Calculated properties

WC-type VN (P-6m2)
functional: DFT-r2SCAN
volume: 8.5 Å³ per atom
experiment: VN (Fm-3m): volume 8.82 Å³/atom (293 K, diffraction)

SnMnBa2O6 (P-3m1), -1% uniaxial strain parallel to [0001]
functional: DFT-PBE
volume: 15.8 Å³ per atom